Calculated properties

Experimentally, TiSe2 (P-3m1) has a volume of 21.80 Å³/atom (diffraction). rev-vdW-DF2 gives TiSe2 [P63mc] an atomic volume of 21.9 Å^3/atom.
ADP (force field) predicts that TaCu5 [P-62m] (remark: doubtful: it relaxed to a cell whose proportions differ from the given one's by over 8%) has an atomic volume of 13.9 Å^3/atom.
PET-OMat-S (machine-learned potential) gives GaInAl2N4 [C2/m] (+1.5% [001] uniaxial strain) an atomic volume of 10.0 Å^3/atom.
r²SCAN predicts that Ti2V3Rh [R-3m] has an atomic volume of 14.8 Å^3/atom.